First-principles data

compound & space group & system & measured & functional & remark & calculated band-gap energy [eV] \\
\hline
half-Heusler ScAuSn & F-43m & - & - & DFT (PBEsol) & - & 0.15 \\
GaAlO3 & Cm & - & GaAlO3 (alloy, R-3c): band gap = 6.45 eV (film, XPS energy-loss onset) & DFT (PBE) & - & 3.29 \\
Hf$_2$Au$_3$Ga$_3$ & Amm2 & -1.6% [001] uniaxial strain & - & DFT (PBEsol) & - & 0.00 \\
La$_2$YAl$_3$O$_9$ & Cmmm & (001)-plane biaxial strain: +2% & - & DFT (PBE) & - & 2.90 \\
Ag$_3$Cu$_2$NiSn$_2$ & Pm & (001)-plane biaxial strain: -1.5% & - & DFT (PBE) & - & 0.00 \\
8H-SiC & P63mc & +0.75% uniaxial strain along [11-20] & unstrained SiC (8-layer polytype, P63mc): band gap = 2.8 eV (optical) & HSE06 hybrid DFT & - & 2.61 \\
WCu5 & P6322 & - & - & LAK & - & 0.00 \\
zinc-blende aluminum phosphide & - & - & band gap = 2.45 eV (300 K, indirect absorption edge) & GW (G0W0 from PBE) & - & 2.38 \\
HfZrTi2W8 & P3m1 & +2.4% biaxial strain in the (0001) plane & - & DFT (PBE) & - & 0.00 \\
10H-zinc sulfide & - & P63mc configuration 1 prior to optimization & ZnS (phase not stated): band gap = 3.68 eV (300 K, direct) & DFT (PBE) & - & 2.03 \\
HfTi3C3N & R3m & -1% biaxial strain in the (0001) plane & - & LAK & - & 0.00 \\
calcium copper oxychloride & I4/mmm & (001)-plane biaxial strain: +2.4% & unstrained Ca2CuO2Cl2 (I4/mmm): optical gap = 2.04 eV (charge-transfer peak in steady-state reflectivity at room temperature) & PBE+D4 & - & 0.00 \\
ordered InAs$_{0.75}$P$_{0.25}$ & P-43m & - & - & B3PW91 & - & 0.82 \\
AlBAs2 & P-3m1 & - & - & HSE06 hybrid DFT & - & 0.00 \\
rock-salt SmO & - & at 6 GPa & - & DFT (PBEsol) & - & 0.00 \\
TiNbAlC & P-6m2 & under uniaxial strain of +3% in the [0001] direction, other dimensions fixed & - & DFT (PBE) & - & 0.00 \\
Ga$_3$NPAs & P3m1 & - & - & HSEsol & - & 0.00 \\
Mg$_4$Zn$_3$O$_7$ & R-3m & R-3m-ordered, unlike-pair fraction 43% & - & DFT (PBE) & - & 2.83 \\
Pb$_2$SnTiO$_6$ & P4/mmm & - & - & LAK & - & 2.40 \\
CoPdB & Fmmm & - & - & DFT (PBEsol) & - & 0.00 \\
AlMo & Cmmm & - & - & DFT-LDA & - & 0.00 \\
cadmium diphosphide & P2$_1$/c & - & CdP2 (P43212): band gap = 2.06 eV (single crystal, 300 K) & HSE06 hybrid DFT & - & 1.24 \\
CdZnSSe & P-6m2 & - & Cd0.5Zn0.5S0.5Se0.5 (wurtzite, P63mc): band gap = 2.45 eV (film, 300 K, optical transmission) & rev-vdW-DF2 & - & 1.00 \\
GST124 & - & freestanding sheet & - & DFT (PBEsol) & doubtful: the k-points may have missed a band edge, or a crossing of bands & 0.37 \\